Calculated properties

Ca2Ge3 [C2/m] by r2SCAN → mean distance between the Ge site and its first-shell neighbors 2.506 Å
Nb4WC2N3 [P-6m2] by r²SCAN+SOC → formation energy -0.91 eV/atom
SrC2N2Se2 [C2/c], on the lattice of CaC2N2Se2 by HSE06 → calculated VBM–CBM gap 4.22 eV
γ-TeO2 [P212121], -2.4% axial strain in the [100] direction by PBEsol → minimum optical phonon frequency ω_min at the Γ point (imaginary modes negative) 58.49 1/cm, average electronic part of the relative permittivity 5.619, mean long-wavelength refractive index 2.370; vs measured: unstrained TeO2 (alpha, tetragonal paratellurite, P41212): electronic permittivity 5.38 (single crystal, along c, 300 K, FT-IR reflectance); unstrained TeO2 (phase not stated): refractive index 2.26 (at 633 nm, circularly polarised light)
Li2SnGeBr6 [R3] by MACE-MPA-0+D3(BJ) (machine-learned potential) (remark: without LO-TO splitting) → ω_max(Γ) 257 1/cm
MgTl2SnS4 [I-42m] by PET-OMAD-S (machine-learned potential) → incompressibility 31 GPa
PbGe9 [I-4m2] by HISS (remark: doubtful) → calculated VBM–CBM gap 0.29 eV
Ga2Si2O7 [C2/m] by PBEsol → electron effective mass m* 0.37 m0
3R-CuAlO2, +0.8% axial strain in the [11-20] direction by r2SCAN → energy relative to the unstrained structure 0.562 meV atom⁻¹, longitudinal stress in uniaxial tension (+) or compression (−) 2.258 GPa
YAsO4 [I41/a], at the lattice parameters of ScAsO4 by HSE06 → calculated VBM–CBM gap 6.97 eV
Y3Se2SF3 [R32] by HSE06 → calculated minimum vertical band gap 2.467 eV
BaCe2Se3 [P-3m1] by HSE06 (remark: doubtful) → average volume per atom 30.0 Å³/atom
In3Al2GaN6 [C2/m] by r2SCAN (remark: without LO-TO splitting) → ω_max(Γ) 622 1/cm
AgIrS2 [R-3m] by PBEsol (remark: without LO-TO splitting) → ω_max(Γ) 424 1/cm
KLi3AgNBr2 [R3m] by r2SCAN → average volume per atom 20.1 Å³/atom
Ca3PIBr2 [P4/mmm] by rMS-RPBEl → formation energy -1.65 eV/atom
HfPtGa [P-6m2] by LDA (VWN) → D(E) averaged from about 0.4 eV below to about 0.4 eV above EF 0.649 states/eV per atom
Au4Si [I-42m] by LDA → average volume per atom 17.3 Å³/atom
VRh [Pm-3m] by HSE06 → D(E) averaged from about 0.2 eV below to about 0.2 eV above EF 0.536 states/eV per atom, DOS spin polarization near EF 75.77 %, maximum local spin moment 1.800 Bohr magnetons
RbAgPo [P4/nmm] by rSCAN → electron effective mass m* 0.09 m0
CaMg2ZnBi2N6 [P1] by r2SCAN → average bond length from Zn to its 4 closest atoms 2.084 Å
ZrCoNiSi2 [I-4m2], +2% uniaxial strain along [001] by OFR2 → D(E) averaged from about 0.2 eV below to about 0.2 eV above EF 0.550 states/eV per atom, DOS spin polarization near EF 17.49 %, maximum local spin moment 0.584 Bohr magnetons, energy relative to the unstrained structure 3.198 meV atom⁻¹, longitudinal stress in uniaxial tension (+) or compression (−) 4.189 GPa
K2AgSbO4 [I-4], at the lattice parameters of K2NaSbO4 by PBEsol → minimum optical phonon frequency ω_min at the Γ point (imaginary modes negative) -35.50 1/cm
PdAl2 [Fm-3m], +4.5% [110]/[001] shear strain by PBEsol (remark: without LO-TO splitting) → ω_max(Γ) 286 1/cm